TiNb2N3 [P-3m1] by PET-OMAD-S (machine-learned potential) → lowest zone-center optical phonon frequency (negative if imaginary) 128.4 cm⁻¹
β-zinc pyrovanadate [C2/m] by LDA → CBM effective mass 1.29 mₑ
molybdenum monoarsenide [I41md] by PET-OMAD-S (machine-learned potential) → K_0 189 GPa
cobalt tantalate [P42/mnm], AFM, alternating (001) planes by PBEsol0 → calculated E_g 4.44 eV; vs experiment: CoTa2O6 (trirutile, P42/mnm): band gap = 3.22 eV (powder, UV-Vis diffuse reflectance)